compound & space group & system & method & remark & result & measured \\
\hline
Al2GaTi(110) & I4/mmm, tetragonal & - & r2SCAN meta-GGA & - & work function φ 4.2 eV & - \\
GdLuO3(121) & Pnma, orthorhombic & - & r2SCAN meta-GGA & - & IP 5.9 eV & - \\
CuHf2O32Sc5Ta8 & C2, monoclinic & - & HSE06 hybrid DFT & - & calculated electronic band gap Eg with SOC included 2.76 eV; ρ_calc 7.69 g/cm3; energy relative to competing phases 19 meV atom⁻¹ & - \\
O32PoSn7Sr16 & P2/m, monoclinic & - & r2SCANh & - & calculated electronic band gap 3.2 eV & - \\
Ba2CuSi3 & P6/mmm, hexagonal & - & r2SCAN+rVV10 & - & elastic shear modulus 47 GPa; tensile modulus 112 GPa & - \\
monoclinic Ga2O3(100) & - & - & the study of adsorption in HSE06+D4 (starting from r2SCAN's structures) & - & E_ads of OH (HSE06+D4) 2.33 eV & - \\
Cu4Pd12S7(110) & I-43m, cubic & - & RPBE & on the CuPd2 side of (110), next to Pd & activation barrier Ea for H2(ads) dissociation calculated with the RPBE functional 0.11 eV; RPBE transition-state energy for H2 dissociation -0.29 eV; RPBE dissociative adsorption energy of H2 (adjacent fragments) -0.44 eV & - \\
Na2TlInSeS3 & R3m & - & HSE06 hybrid DFT & - & calculated electronic band gap 1.1 eV & - \\
Li2O5Si2 & Ccc2, orthorhombic & - & r2SCAN meta-GGA & - & heat of formation -2.8 eV per atom & formation enthalpy = -2.903 eV/atom (298 K, crystalline, from the elements) \\
HfN2Zr2 & R-3m, rhombohedral & - & r2SCAN meta-GGA & - & bulk modulus B0 203 GPa & - \\
AlO4P & P-1, triclinic & - & r2SCAN+rVV10 & - & average volume per atom 14 Å³/atom & AlO4P (P3121): volume = 12.89 Å³/atom (diffraction) \\
Cd6O8Ti(311) & Fm-3m, cubic & - & r2SCAN meta-GGA & - & surface energy σ 1.1 J/m² & - \\
BiRu3Sb5(100) & P21, monoclinic & - & RPBE & - & adsorption energy of atomic hydrogen at the GGA-RPBE level -0.15 eV & - \\
AlGa2Mn3(151) & Cmmm, orthorhombic & - & r2SCAN meta-GGA & - & work function φ 4.4 eV & - \\
O2Sc2Te & P21/m, monoclinic & - & r2SCAN meta-GGA & - & electronic contribution to the dielectric constant from r2SCAN 7.15 & - \\
CuGe3KNa2Si & Pmn21, orthorhombic & - & r2SCAN meta-GGA & - & average volume per atom 24 Å³/atom & - \\
Au7Ir3Zr5(112) & Imm2, orthorhombic & - & r2SCAN meta-GGA & - & surface energy σ 1.4 J/m² & - \\
B2CsO5TlZn & P1, triclinic & - & HSE06 hybrid DFT & - & calculated smallest valence-to-conduction band separation at the same k-point 4.90 eV & - \\
CuAu-I ordered As2GaIn(112) & - & - & r2SCAN+rVV10 & - & surface energy σ 0.7 J/m² & - \\
B3O6Sn & Pa-3, cubic & - & r2SCAN meta-GGA & - & bulk modulus B0 9 GPa & - \\
AgZnGaS3 & C2221 & (101) surface & r2SCAN meta-GGA & - & surface energy σ 0.5 J/m² & - \\
Mg2O4Ti & Pnma, orthorhombic & - & r2SCAN meta-GGA & - & elastic shear modulus 58 GPa; tensile modulus 150 GPa & - \\
ScAl3C3 & P63/mmc & temperature: 300, doping: 20 & scattering in proportion to the density of states in r2SCAN & - & n-type Seebeck coefficient S (n = 10²⁰ cm⁻³, T = 300 K, scattering rate ∝ DOS) -95 μV/K; thermopower at p = 10²⁰ cm⁻³ and T = 300 K with a scattering rate proportional to the density of states 43 μV/K & - \\
AgGdHg22Mg8Te32 & P-42m, tetragonal & - & r2SCAN+rVV10 & - & heat of formation -0.4 eV per atom & - \\
Pt3RhSb4(111) & P2/m, monoclinic & slab: large & RPBE & - & adsorption energy of atomic hydrogen at the GGA-RPBE level 0.33 eV; adsorption energy of atomic sulfur at the GGA-RPBE level -0.10 eV; hydrogen adsorption energy minus sulfur adsorption energy calculated with the RPBE functional 0.43 eV & - \\
CaHfO4Rb2 & P2/c, monoclinic & - & r2SCAN+rVV10 & - & net magnetic moment μ 0.0 μ_B/atom & - \\
Fe12O32P7V & P1, triclinic & - & r2SCAN+U & - & maximum magnetic moment on an individual atom 3.50 μB; magnetization 0.00 T; energy change from FM to the most stable non-FM ordering -11 meV per magnetic atom & - \\
ZnGaIO6 & P42nm & - & r2SCAN+rVV10 & - & average volume per atom 11 Å³/atom & - \\
C4PtSr & P6/mmm, hexagonal & - & r2SCAN meta-GGA & - & net magnetic moment μ 0.0 μ_B/atom & - \\
AgRh5Sn2 & Pbam, orthorhombic & - & r2SCAN meta-GGA & - & net magnetic moment μ 0.0 μ_B/atom & - \\
InGaSe3 & P31c & - & r2SCAN+rVV10 & - & sliding barrier ΔE_slide 0.49 meV/Å² & - \\
C3MoTaTi & Cmcm, orthorhombic & - & r2SCAN meta-GGA & - & elastic shear modulus 221 GPa; tensile modulus 540 GPa & - \\